Calculated properties

PBEsol run on chalcopyrite silver indium disulfide [I-42d, no. 122], substitutional Zr impurity at the In site (Zr_In), 12.5% Zr substitution finished: calculated largest energy gap near the Fermi level = 0.543 eV, calculated energy gap between occupied and unoccupied states = 0.000 eV [measured: undoped AgInS2 (chalcopyrite, I-42d): band gap = 1.91 eV (300 K, direct, unpolarised light, photoconductivity)]
PBEsol run on Fr2Ag2HfSe4 [C2, no. 5], substitutional Pt impurity at the Ag site (Pt_Ag) (site 1 of 2), 1 out of 8 finished: calculated largest energy gap near the Fermi level = 0.887 eV, calculated energy gap between occupied and unoccupied states = 0.221 eV
HSE06 run on Pd3ZnO6 [Cmmm, no. 65], substitutional In impurity at the Zn site (In_Zn), 1 out of 4 finished: calculated largest energy gap near the Fermi level = 0.996 eV, calculated energy gap between occupied and unoccupied states = 0.000 eV
HISS run on In7RuSb8 [P-4m2, no. 115], distant pair (remark: doubtful) finished: calculated largest energy gap near the Fermi level = 0.720 eV, calculated energy gap between occupied and unoccupied states = 0.720 eV
PBEsol run on rocksalt zinc monoxide, substitutional Ru impurity at the Zn site (Ru_Zn), 1 out of 27 finished: calculated largest energy gap near the Fermi level = 0.994 eV, calculated energy gap between occupied and unoccupied states = 0.000 eV [measured: undoped ZnO (P63mc): band gap = 3.2 eV (bulk)]
HSE06 run on perovskite lanthanum lutetium oxide, substitutional Hf impurity at the La site (Hf_La), 1 out of 8 finished: calculated largest energy gap near the Fermi level = 4.862 eV, calculated energy gap between occupied and unoccupied states = 0.674 eV, total magnetic moment per cell = 1 μB, maximum local spin moment = 0.187 μB [measured: undoped LaLuO3 (perovskite, Pnma): optical gap = 5.6 eV]
PBEsol run on hexagonal dilithium peroxide [P63/mmc, no. 194], substitutional Co impurity at the Li site (Co_Li) (site 1 of 2), 1 out of 36 finished: calculated largest energy gap near the Fermi level = 0.590 eV, calculated energy gap between occupied and unoccupied states = 0.590 eV [measured: undoped LiO (P63/mmc): optical gap = 3.0 eV (powder, 295 K, UV/Vis diffuse reflectance)]
r²SCANh run on Hg5O4Cl2 [Ibam, no. 72] finished: calculated largest energy gap near the Fermi level = 1.278 eV, calculated energy gap between occupied and unoccupied states = 1.278 eV
HSE06 run on M-type gadolinium orthotantalate [C2/c, no. 15], substitutional Bi impurity at the Gd site (Bi_Gd), 1 out of 4 finished: calculated largest energy gap near the Fermi level = 4.897 eV, calculated energy gap between occupied and unoccupied states = 4.897 eV, total magnetic moment per cell = 21 μB, maximum local spin moment = 6.943 μB
PBEsol run on BeAg2SnS4 [I-42m] finished: calculated largest energy gap near the Fermi level = 0.246 eV, calculated energy gap between occupied and unoccupied states = 0.246 eV
PBEsol run on YInSnBr6 [P312, no. 149], neutral Br vacancy defect (v_Br), cell size N_atoms = 27 finished: calculated largest energy gap near the Fermi level = 1.513 eV, calculated energy gap between occupied and unoccupied states = 0.656 eV
DD-r²SCANH run on HfVF6 [Fm-3m, no. 225] (remark: doubtful) finished: calculated largest energy gap near the Fermi level = 6.441 eV
HSE06 run on zinc monosulfide [P3m1, no. 156], substitutional As impurity at the Zn site (As_Zn) (site 1 of 8), 1 out of 24 finished: calculated largest energy gap near the Fermi level = 1.391 eV, total magnetic moment per cell = 1 μB, maximum local spin moment = 0.333 μB [measured: undoped ZnS (sphalerite, F-43m): band gap = 3.54 eV (298 K)]
LDA run on ordered Mg0.75Zn0.25O [P-43m, no. 215], neutral Zn vacancy defect (v_Zn), cell size N_atoms = 32 finished: calculated largest energy gap near the Fermi level = 2.828 eV, calculated energy gap between occupied and unoccupied states = 0.000 eV
HSE06 run on ScInAl6N8 [P3m1, no. 156] finished: calculated largest energy gap near the Fermi level = 2.630 eV, calculated energy gap between occupied and unoccupied states = 2.630 eV
r²SCAN+rVV10+SOC run on MgPbSnS3 [P3m1], Ag substituting for Sn (site 1 of 2), 1 in 8 finished: calculated largest energy gap near the Fermi level = 0.295 eV, calculated energy gap between occupied and unoccupied states = 0.000 eV